Within r²SCAN, substitutional aluminum on the tin site (site 1 of 2) in CGe<sub>6</sub>Si<sub>5</sub>Sn<sub>2</sub> (P1, no. 1) (1 in 6) is found to have a lattice parameter a of 5.536 Å, a lattice parameter b of 6.704 Å, a lattice parameter c of 8.738 Å, a mean nearest-neighbor distance d<sub>NN</sub> of the dopant site of 2.057 Å and a ΔV/V (per-atom volumes) of -0.965 %.
Within HSE, substitutional nitrogen on the sulfur site in SSc<sub>2</sub> (P6<sub>3</sub>mc, no. 186) (1 in 8) (remark: doubtful: the cell isn't fully relaxed) is found to have a DOS within ~0.4 eV of E<sub>F</sub> of 0.624 states/eV per atom.
Within GGA-PBEsol, substitutional sodium on the strontium site in O<sub>5</sub>SrV<sub>2</sub> (P2<sub>1</sub>/m, no. 11) (1 in 4) (remark: doubtful) is found to have a total spin magnetic moment of the cell of 0.007 Bohr magnetons and a max. atomic spin moment m<sub>s</sub> of 0.661 Bohr magnetons.
Within r²SCAN, Ag substituting for Zn in kesterite Cu2ZnGeS4 (I-4) (1 in 4) is found to have a calculated largest spacing between adjacent energy levels near the Fermi level of 0.993 eV and a calculated energy gap between occupied and unoccupied states of 0.000 eV. In the lab, undoped Cu2ZnGeS4 (I-4) shows a band gap of 2.25 eV (single crystal, spectroscopic ellipsometry at room temperature).